Simulation summary

compound & symmetry & case & method & remark & result & experiment \\
\hline
Gd2S3-type Y₂O₃ & - & at 7.5 GPa & HSE06 & - & atomic volume 12 Å^3/atom & Y2O3 (Ia-3) at ambient pressure: volume = 14.87 Å³/atom (diffraction) \\
Ni₃AuCu₂Sn₂ & Amm2 & +2% uniaxial strain along [001] & SevenNet-l3i5 (machine-learned potential) & - & atomic volume 15 Å^3/atom & - \\
NbVO₄ & Pmn2₁ & - & HSE06 & - & largest on-site spin moment 1.616 μB & - \\
YRhC & P4₂/mmc & on the lattice of YCoC & PBEsol & - & incompressibility 215 GPa & - \\
Y₂Ni₄In₃ & P-3m1 & - & PBEsol & - & length of lattice vector a 4.530 Å; unit-cell edge length c 8.747 Å; mass per unit volume 8.086 g/cm³; mean distance to the closest neighbouring atom 2.588 Å & - \\
InGa₆As₅Bi₂ & Imm2 & +1.5% biaxial strain in the (001) plane & PET-MAD-S 1.6 (machine-learned potential) & - & atomic volume 26 Å^3/atom & - \\
double perovskite Sr₂AlNbO₆ & - & +2.25% biaxial strain in the (111) plane & r²SCAN & doubtful: the result may have an error that comes from the set-up or the analysis & average electron effective mass 0.98 mₑ & - \\
Heusler CeAu₂In & - & - & PBEsol & doubtful & D(E) averaged from about 0.2 eV below to about 0.2 eV above EF 1.764 states/eV per atom; mean magnitude of the group velocity on the Fermi surface 2.051 10⁵ m/s & - \\
Cu2Te & P21/c & - & LDA & - & atomic volume 17 Å^3/atom & - \\
scheelite LuNbO₄ & I4₁/a & - & r²SCAN & - & atomic volume 12 Å^3/atom & - \\
MoCrIr₆ & P4/mmm & - & PBEsol & - & length of lattice vector a 5.400 Å; unit-cell edge length c 3.819 Å; mass per unit volume 19.41 g/cm³; mean distance to the closest neighbouring atom 2.692 Å; shortest bond length from Mo to its first coordination sphere 2.700 Å; maximum first-shell Mo–neighbour separation r_max 2.707 Å & - \\
SnPt₂S₄Se₂ & P3m1 & +0.75% biaxial strain in the (0001) plane & r²SCANh & - & calculated Eg (direct) 1.613 eV & - \\
BiTe & Fm-3m & - & BEEF-vdW & - & calculated VBM–CBM gap 0.0 eV & - \\
NaH₃NBr & P2₁ & - & PBEsol & - & average distance from the Na site to the atoms in its nearest-neighbour shell 2.374 Å & - \\
Ni₁₂AlAgCu₂ & P-1 & +1.5% biaxial strain in the (010) plane & HSE06 & - & calculated VBM–CBM gap 0.0 eV & - \\
SbGaSeTe₂ & R3m & at 2 GPa & rev-vdW-DF2 & - & D(E) averaged from about 0.2 eV below to about 0.2 eV above EF 0.217 states/eV per atom & - \\
InGa₃Al₃As₇ & R3m & - & r²SCAN+D4 & - & average electron effective mass 0.08 mₑ & - \\
FePd & Pmma & - & MACE-MPA-0 (machine-learned potential) & - & incompressibility 162 GPa & - \\
TiCo₄Ir₃ & I4/mmm & at 9 GPa & PBEsol+DMFT & - & largest screened d-shell local moment in the paramagnetic phase 0.967 μB; largest instantaneous d-shell moment m_inst 1.655 μB; quasiparticle mass enhancement 2.446 & - \\
Sc₂NiPd & P4/mmm & - & r²SCAN & doubtful: the k-mesh, or the interpolation on it, may be too coarse & length of lattice vector a 3.253 Å; unit-cell edge length c 25.40 Å & - \\
SbNO & I212121 & -1.5% uniaxial strain along [001] & r²SCAN & - & reciprocal of the direction-averaged inverse hole effective mass 2.982 mₑ; strain-induced change in total energy 0.207 meV atom⁻¹; uniaxial stress (+ tensile, − compressive) -0.220 GPa & - \\
NbAg₄ & R-3m & - & r²SCAN+rVV10 & - & D(E) averaged from about 0.2 eV below to about 0.2 eV above EF 0.493 states/eV per atom & - \\
OsAl2B2 & P4/mbm & - & PBEsol & - & C33 411.7 GPa; C44 75.66 GPa; polycrystalline Poisson's ratio ν (Hill average) 0.267; longitudinal wave velocity of the polycrystalline aggregate 6.939 km s⁻¹; polycrystalline shear wave velocity 3.912 km s⁻¹; ΘD (elastic) 594.4 K & - \\
Cu2GaAlSe4 & Aem2 & - & PET-OMat-S (machine-learned potential) & - & formation energy per atom -0.5 eV atom⁻¹ & - \\
MnAu₉Co₂ & P4/mmm & - & PBEsol & - & atomic volume 16 Å^3/atom & - \\
C₅RuSe₅ & C2/c & - & r²SCAN0 & - & calculated VBM–CBM gap 2.6 eV & - \\
MnTi₂S₄ & C2/m & at 2 GPa & r²SCAN & - & magnetic moment per atom 0.5 μ_B/atom & - \\
MnFe₂Ga & P4/mmm & - & PBEsol & - & D(E) averaged from about 0.2 eV below to about 0.2 eV above EF 0.864 states/eV per atom; mean magnitude of the group velocity on the Fermi surface 2.706 10⁵ m/s; spin polarization near the Fermi level 16.79 %; largest on-site spin moment 2.127 μB; E_MAE (easy axis > 0) 0.007 meV atom⁻¹; K_MCA (> 0 for an easy axis) 0.095 MJ/m³ & - \\
AsAl₃N₂P₂ & P3m1 & - & PET-OMat-S (machine-learned potential) & - & formation energy per atom -0.5 eV atom⁻¹ & - \\
CBr4N2S3 & Pna21 & at 1 GPa & r²SCAN+D4 & doubtful & reciprocal of the direction-averaged inverse hole effective mass 2.596 mₑ & - \\
ordered Ca₃Sn₀.₅Si₀.₅O & P4/mmm & - & SevenNet-l3i5 (machine-learned potential) & without LO-TO splitting & highest optical phonon frequency at Γ 306 cm^-1 & - \\
Pt₂Cu₃Al₂ & R3m & - & r²SCAN & - & length of lattice vector a 2.767 Å; unit-cell edge length c 43.36 Å; mass per unit volume 11.00 g/cm³; mean distance to the closest neighbouring atom 2.583 Å & - \\